- ordered V₂Te₀.₅Se₀.₅ in Imma: HSEsol calculated bandgap energy 0.0 eV
- InGa3N4 in P-43m, +1% uniaxial strain along [110]: r2SCAN meta-GGA mean atomic volume 12 Å³/atom
- ordered IrBiTe₀.₂₅Se₀.₇₅ in R3: PET-OMAD-S (machine-learned potential) K0 125 GPa
- SnIrTa in F-43m: DFT-LDA ε(0) 27
- MoTaSe₂Te₂ in P3m1, +1.6% biaxial strain parallel to (0001), zero out-of-plane strain: r2SCAN+rVV10 lowest zone-centre optic mode frequency (negative when imaginary) 18.56 1/cm
- Li₂CsCl₂I in P2₁/m: DFT (PBEsol) ε(0) 7
- ceria (ceric oxide) in Fm-3m: revTPSS calculated bandgap energy 2.0 eV [measured: optical gap = 3.25 eV (from O 2p to Ce 4f states, at an unstated temperature, by diffuse reflectance)]
- Ru₆AlNb₂Ti₃ in C2/m: GAM formation enthalpy -0.6 eV atom⁻¹
- CNH₆F in R3m: PBEsol+D3 lowest zone-centre optic mode frequency (negative when imaginary) 135.4 1/cm
- RhAsSe in P2₁3: HISS mean atomic volume 17 Å³/atom
- GaHf₂P in P6₃/mmc: r2SCAN meta-GGA (remark: without LO-TO splitting) highest phonon wavenumber at q = 0 (without LO–TO splitting) 389 1/cm
- MgCaTe₂ in R-3m, under biaxial strain of -2.4% in the (0001) plane: MACE-MPA-0 (machine-learned potential) mean atomic volume 29 Å³/atom
- VCsS₂ in C2/c: DFT (PBEsol) calculated bandgap energy 0.0 eV
- PdCo₄Sc₅ in P4/mmm: r2SCAN meta-GGA (remark: doubtful: the cells may be in different spin or electronic states, so their differences needn't come from the stated change) mean distance to the closest neighbouring atom 2.697 Å, a 3.087 Å
- IrLaAs in I4₁md, under biaxial strain of +1% in the (100) plane: r2SCAN meta-GGA DOS within ~0.2 eV of EF 0.528 states/eV per atom, energy relative to the unstrained structure 2.323 meV/atom, mean in-plane stress (negative in compression) 1.707 GPa
- InPtRhZr in I-4m2: DFT-LDA mean atomic volume 17 Å³/atom
- TlRhNbLi in F-43m: DFT (PBEsol) lowest zone-centre optic mode frequency (negative when imaginary) 154.1 1/cm, average lattice thermal conductivity at 300 K 8.553 W/m·K, orientation-averaged phonon thermal conductivity at 300 K for isotopically pure material 8.587 W/m·K, signed birefringence (nε − nω) 0.000
- Ga3Al5As8 in R3m: DFT (PBEsol) formation enthalpy -0.4 eV atom⁻¹
- Nb₂V in I4/mmm, constrained to the VW₂ lattice: DFT (PBEsol) (remark: doubtful) unscreened plasma frequency along c 7.748 eV
- SrMgO2 in P3121: r2SCAN+D3(BJ)-ATM (remark: without LO-TO splitting) highest phonon wavenumber at q = 0 (without LO–TO splitting) 668 1/cm
- MgLaYAl in F-43m: r2SCAN meta-GGA mean atomic volume 27 Å³/atom
- Cu₂AgPSe₄ in I-42m: DFT (PBEsol) (remark: without LO-TO splitting) highest phonon wavenumber at q = 0 (without LO–TO splitting) 357 1/cm
- ordered Cd₀.₈Mg₀.₂Se in I-4m2, constrained to the Cd₄MgS₅ lattice: DFT (PBEsol) (remark: without LO-TO splitting) highest phonon wavenumber at q = 0 (without LO–TO splitting) 350 1/cm
- ZnBa₃O in Pm-3m: DFT-LDA DOS within ~0.2 eV of EF 1.035 states/eV per atom
- Al₂Ga₂BSb₅ in R3m: PET-OMAD-S (machine-learned potential) formation enthalpy 0.1 eV atom⁻¹
- Cu₂Mg₂Ba in I4/mmm: HSE06 hybrid DFT mean atomic volume 25 Å³/atom
- MnCr₂Ta in F-43m: DFT (PBEsol) lowest zone-centre optic mode frequency (negative when imaginary) 225.4 1/cm
- NaCl-type indium monoarsenide: r2SCAN-L mean atomic volume 23 Å³/atom [measured: InAs (F-43m): volume = 27.79 Å³/atom (diffraction)]
- WV in Pm-3m: r2SCAN meta-GGA intrinsic resistivity at 300 K 8 μΩ-cm
- ScGaAl2N4 in Cmmm, +1% biaxial strain in the (100) plane: B3PW91 calculated bandgap energy 3.8 eV
- InSiP in R3m: DD-PBE0 calculated bandgap energy 1.2 eV
- PbCuAgSiTe₄ in I-4: HSEsol calculated lowest direct band-gap energy E_dir 1.586 eV, directionally averaged hole effective mass (harmonic mean) 0.309 m_0